compound & space group & case & functional & remark & result & measured \\
\hline
rhombohedral In3GaS6 & R3, no. 146 & (0001) biaxial strain, ε = -3% & r2SCAN & - & calculated band gap 1.05 eV & - \\
orthorhombic CdZnSeS & Pmm2, no. 25 & (001) biaxial strain, ε = -3% & LDA (VWN) & - & calculated lowest direct band-gap energy E_dir 0.575 eV & Cd0.5Zn0.5S0.5Se0.5 (wurtzite, P63mc): band gap = 2.43 eV (film, 300 K, optical transmission) \\
triclinic Cs2LaV2O7 & P-1, no. 2 & - & PBE+U & - & ΔE_f -2.66 eV per atom & - \\
B1 calcium monosulfide & - & - & revPBE+D3(BJ) & - & V/N 22.3 A^3/atom & volume = 23.03 Å³/atom (diffraction) \\
monoclinic Bi4O3Te3 & C2, no. 5 & - & PBE+D3 & - & near-Fermi-level density of states (DOS, window half-width ≈ 0.2 eV) 0.057 states/eV per atom & - \\
cubic dimagnesium titanate & Fd-3m, no. 227 & under 10 GPa & PBEsol & - & V/N 9.9 A^3/atom & - \\
hexagonal cupric selenide & P63/mmc, no. 194 & - & PET-OMAD-S (machine-learned potential) & doubtful: it includes the strain energy of another functional's geometry & energy difference ΔE with respect to the Cmcm phase 14.37 meV/atom & - \\
hexagonal MgSnO2 & P-6m2, no. 187 & at the lattice parameters of MgZnO2 & revPBE & - & near-Fermi-level density of states (DOS, window half-width ≈ 0.2 eV) 0.175 states/eV per atom; mean Fermi velocity ⟨v_F⟩ 3.977 10⁵ m/s & - \\
HfZrIrP & Pm & on the lattice of HfZrCoP & PBE & - & near-Fermi-level density of states (DOS, window half-width ≈ 0.2 eV) 0.642 states/eV per atom & - \\
scheelite-type barium molybdate(VI) & - & - & PBEsol & - & cell parameter a 5.576 Å; c-axis length 12.61 Å; ρ_calc 5.036 g/cm³; mean nearest-neighbor separation 1.932 Å & a = 5.57, c = 12.79 Å (H0_4 type), density = 4.975 g/cm³ (scheelite) \\
Mg2CdHgTe4 & Cm & +1.5% biaxial strain in the (001) plane, other dimensions held & RPBE & - & harmonic average of the effective mass of holes over crystal directions 0.253 m₀; strain-induced change in total energy 3.511 meV/atom; average in-plane stress (σ_xx + σ_yy)/2 (tensile > 0) 1.018 GPa & - \\
cubic Ni2ZnSi & Fm-3m, no. 225 & at the lattice parameters of Ni2ZnGe & r2SCAN & - & near-Fermi-level density of states (DOS, window half-width ≈ 0.2 eV) 0.444 states/eV per atom; mean Fermi velocity ⟨v_F⟩ 6.897 10⁵ m/s; Voigt–Reuss–Hill shear modulus 39.94 GPa; VRH-averaged elastic modulus E 110.0 GPa; C11 173.2 GPa; C12 136.3 GPa & - \\